First-principles data

ordered Ga0.5Al0.5P (R3m) was studied in DFT-PBEsol, where its volume equals 20.3 Å³/atom.

Within PET-OMAD-S (machine-learned potential), tetragonal MoGe2 is found to have a volume of 14.8 Å³/atom. When MoGe2 (Pnma) is measured, the volume is 15.65 Å³/atom (diffraction).

TiMoRe2 (Fm-3m) was studied in PET-OMat-S (machine-learned potential), where its volume equals 15.3 Å³/atom.

Within revPBE+D3(BJ), Si2CO2 (I-4m2) is found to have a volume of 10.5 Å³/atom.

Within DFT-PBEsol, Ta2B (I4/mcm) is found to have a volume of 13.4 Å³/atom. Experimentally, it has a volume of 13.56 Å³/atom (diffraction).

Within PET-MAD-S 1.6 (machine-learned potential), Li2ZnGe (F-43m) is found to have a volume of 14.0 Å³/atom. Measurements on it find a volume of 14.28 Å³/atom (diffraction).

Within rev-vdW-DF2, GaSe (C2/m) is found to have a volume of 24.9 Å³/atom. In experiments on GaSe (P63/mmc), the volume is 24.13 Å³/atom (diffraction).

KNaAlGaTe4 (I222) was studied in rev-vdW-DF2, where its volume equals 30.2 Å³/atom.

TiCo2Hg (Fm-3m) was studied in DFT-r2SCAN, where its volume equals 13.5 Å³/atom.

Sr3LaSi8 (C222) was studied in DFT (LDA), where its volume equals 21.4 Å³/atom.

antifluorite Li2Se was studied in DFT-r2SCAN, where its volume equals 17.9 Å³/atom. As measured, it has a volume of 18.05 Å³/atom (diffraction).

Within DFT-PBEsol, InGa4P3As2 (Cm) is found to have a volume of 22.0 Å³/atom.

Within MACE-MPA-0 (machine-learned potential), Sc2O3 (R-3c) is found to have a volume of 12.0 Å³/atom. As measured, Sc2O3 (Ia-3) has a volume of 11.92 Å³/atom (diffraction).

Within rigid-ion Morse (force field), ordered Ge0.5Si0.5O2 (P2_12_12) is found to have a volume of 8.9 Å³/atom.

Ga3Al2PSb3As (Cm) was studied in DFT-PBE, where its volume equals 26.7 Å³/atom.

Within DFT-PBE, RbAlO2 (Pna2_1) is found to have a volume of 16.1 Å³/atom. Experiment gives RbAlO2 (Fd-3m) a volume of 15.47 Å³/atom (diffraction).